Calculations on KCuCl2 (I-42d) with MS1 yield an electron effective mass of 0.41 m₀. Calculations on MgZnO2 (P-4m2) (-2% biaxial strain in the (001) plane) with rigid-ion Morse (force field) yield a strain energy E_s of 2.342 meV atom⁻¹ and a mean in-plane stress σ_∥ (positive = tensile) of -1.660 GPa. Calculations on Ag2TiF6 (P-31m) with PET-MAD-S 1.6+D3(BJ) (machine-learned potential) yield a mean atomic volume of 14.2 Å³ per atom. In experiments on unstrained TaCr2 (P63/mmc), the volume is 14.11 Å³/atom (diffraction). With PET-OMAD-S (machine-learned potential), we obtain for TaCr2 (Fd-3m) (+2% uniaxial strain along [111]) a mean atomic volume of 13.5 Å³ per atom. With DFT (LDA), we obtain for Hf2SnVSe8 (P3m1) a total magnetic moment per atom of 0.09 μB/atom. With WC, we obtain for GeSiO4 (Cmmm) (+0.8% biaxial strain in the (010) plane) a calculated energy gap of 2.69 eV. With DFT (LDA), we obtain for CaZrO3 (R-3) an electron effective mass of 1.88 m₀. Calculations on Mg4Se3O (Pm-3m) with DD-r²SCANH yield a calculated energy gap of 3.09 eV. Calculations on Zn2HfO4 (Fd-3m) with DFT-PBEsol (remark: without LO-TO splitting) yield a highest phonon wavenumber at q = 0 (without LO–TO splitting) of 760 cm-1. Calculations on tetragonal GeAs with DFT (r2SCAN) yield a mean atomic volume of 20.3 Å³ per atom. Calculations on Cu2CdSnTe4 (I-42m) (+1.6% uniaxial strain along [001], other dimensions held) with DFT (LDA) yield a strain energy E_s of 1.529 meV atom⁻¹ and an applied uniaxial stress (σ > 0 for tension) of 1.194 GPa. Calculations on BeMg3TeS3 (R3m) with DFT (r2SCAN) yield a mean atomic volume of 22.7 Å³ per atom. Calculations on Cu2CaGeS4 (I-42m) with PET-OMAD-S (machine-learned potential) yield a softest optical mode frequency at q = 0 (negative if unstable) of 70.43 cm-1. Calculations on V3Ru (Pm-3n) with WC (remark: doubtful: the average over energy may be far from the value at the Fermi level itself, and can even change the other way) yield a N(E) within ~0.2 eV of E_F of 0.827 states/eV per atom. Calculations on In2AlGaS4 (Cm) with HLE17 yield a calculated energy gap of 1.72 eV. Calculations on K3AgZn2Se4 (Cm) with DFT-PBEsol yield a static ε_r of 11.7.